crystal & symmetry & case & method & remark & result & lab value \\
\hline
chalcopyrite CdSnAs2 & I-42d & - & GGA-PBEsol & - & atomic volume 28.0 Å3/atom & - \\
TiNb2CN2 & I4mm & -1.6% uniaxial strain along [001] & GGA-PBE & - & density of states within about 0.2 eV of the Fermi energy 0.405 states/eV per atom; energy relative to the unstrained structure 5.144 meV/atom; axial stress under uniaxial loading (tensile positive) -9.866 GPa & - \\
B6N5P & Cm, No. 8 & - & SevenNet-l3i5 (machine-learned potential) & - & shear modulus (VRH average) 196.8 GPa; E_VRH 486.7 GPa; Voigt-Reuss-Hill Poisson ratio ν_VRH 0.237; H_V (empirical estimate) 29.72 GPa; polycrystalline longitudinal elastic wave velocity v_l 12.88 km s⁻¹; transverse acoustic velocity v_T in polycrystalline form 7.567 km s⁻¹ & - \\
HfMoN2 & P-3m1, No. 164 & under biaxial strain of -4.5% in the (0001) plane & GGA-PBEsol & - & calculated VBM–CBM gap 0.00 eV & - \\
α-PbO2-type tin dioxide & - & - & r2SCANh & - & calculated VBM–CBM gap 2.83 eV & SnO2 (Pbcn): band gap = 3.74 eV (film, optical transmission) \\
GePbSb2Se4Te & Cm, No. 8 & - & GGA-PBE & - & atomic volume 30.5 Å3/atom & - \\
GaAlBN3 & P3m1 & - & r²SCAN & - & directional harmonic mean hole mass ⟨1/m_h*⟩⁻¹ 0.569 m₀; shear modulus (VRH average) 88.34 GPa; E_VRH 235.2 GPa; stiffness matrix element C11 316.8 GPa; stiffness matrix element C12 229.7 GPa & - \\
Ge5SiN8 & Pm & -1% uniaxial strain along [001] & GGA-PBE & - & CBM effective mass 0.28 m₀ & - \\
Sr2OF2 & Cmmm & - & r²SCAN & - & ρ 4.490 g/cc; average distance from each atom to its closest neighbor 2.470 Å; unit-cell edge length a 3.910 Å; lattice parameter b 13.48 Å; lattice parameter c 3.217 Å; average F-site bond length (12 nearest neighbors) 2.888 Å & - \\
MnFe2 & P-3m1 & -0.75% biaxial strain in the (10-10) plane & revTPSS & - & density of states within about 0.2 eV of the Fermi energy 1.045 states/eV per atom; average band velocity magnitude at E_F 3.140 10⁵ m/s; spin polarization around the Fermi energy 51.46 %; largest on-site spin moment 2.080 μB & - \\
fcc titanium & - & +0.8% [110] uniaxial strain & spline MEAM (force field) & - & atomic volume 17.9 Å3/atom & unstrained Ti (P63/mmc): volume = 17.66 Å³/atom (diffraction) \\
Mn (manganese) & Im-3m, No. 229 & - & MEAM (force field) & - & atomic volume 12.5 Å3/atom & Mn (I-43m): volume = 12.21 Å³/atom (298 K, diffraction) \\
zinc-blende GaAs & F-43m & at 3 GPa & LDA & - & CBM effective mass 0.02 m₀ & GaAs (F-43m) at ambient pressure: electron mass = 0.068 m_e (Γ valley) \\
O4SiSn & I41md, No. 109 & - & HSE06@PBE & - & calculated direct band gap 4.563 eV & - \\
Cd2Cl6Zn & - & two-dimensional crystal, in-plane ε_xx = ε_yy = +3.6% & LDA & without LO-TO splitting & maximum zone-center phonon frequency (no LO-TO splitting) 235 cm-1 & - \\
Al2MnTe4 & Fmm2, No. 42 & under biaxial strain of -2.4% in the (001) plane & GGA-PBE & - & CBM effective mass 0.60 m₀ & - \\
GeSe2Sn & Cmc21, No. 36 & under biaxial strain of +1.6% in the (100) plane & rev-vdW-DF2 & - & longest Se–neighbour distance in the first coordination sphere 3.445 Å & - \\
TlSnF3 & Pm-3m & - & HSE06@PBE & - & calculated direct band gap 2.213 eV & - \\
N3NbTi2 & P-3m1, No. 164 & - & PET-OMat-S (machine-learned potential) & - & bulk modulus 271 GPa & - \\
WS2 (tungsten disulfide) & Pmn21, No. 31 & - & PBE+D3(BJ) & - & ΔH_f -0.76 eV/atom & WS2 (C7, P63/mmc): formation enthalpy = -259.4 kJ/mol (298.15 K) \\
MoN2Ti & P-3m1, No. 164 & - & r²SCAN & - & ΔH_f -1.15 eV/atom & - \\
WP2 & Cmc21 & +1.2% biaxial strain in the (001) plane & PET-MAD-S 1.6 (machine-learned potential) & - & atomic volume 15.1 Å3/atom & unstrained WP2 (Cmc21): volume = 14.64 Å³/atom (diffraction) \\
Al2Ge4O11 & P-1, No. 2 & uniaxial ε_[010] = +1%, ε_⊥ = 0 & r2SCAN+D3(BJ) & - & average distance from each atom to its closest neighbor 1.739 Å; distance from oxygen to the closest atom in its first coordination shell 1.692 Å; longest O–neighbour distance in the first coordination sphere 1.949 Å & - \\
GeP (germanium phosphide) & - & two-dimensional crystal, in-plane ε_xx = ε_yy = +0.75% & LDA & - & softest optical mode frequency at q = 0 (negative if unstable) 64.01 cm-1 & - \\